β-Na3SbS4 by LAK => calculated lowest direct bandgap 2.721 eV
AgInI4 (P2/m), sheet, 1 layer by HSE06@PBE => calculated lowest direct bandgap 1.865 eV
wurtzite BP(10-10) surface, film 13.8 angstroms in thickness by HSE06@PBE => calculated lowest direct bandgap 2.226 eV [lab value: BP (F-43m): smallest direct gap = 4.25 eV (film, photo- and electroreflectance)]
BiSbS3 (Cm) by vdW-DF-cx => calculated lowest direct bandgap 0.578 eV
Sb2SeTe2 (R-3m), free-standing 2D crystal, 3L by HSE06 => calculated lowest direct bandgap 0.612 eV [lab value: bulk Sb2SeTe2 (alloy, R-3m): band gap = 0.24 eV (300 K, infrared transmission)]
GaAlSb2(11-20) surface (R3m), film 6.6 angstroms in thickness by r2SCAN => calculated lowest direct bandgap 0.526 eV
Ba4HgCdSn2(10-10) surface (R-3m), film 3.5 angstroms in thickness by r2SCAN+rVV10 => calculated lowest direct bandgap 0.569 eV
PbC2O4 (P-1) by HSE06@PBE => calculated lowest direct bandgap 4.119 eV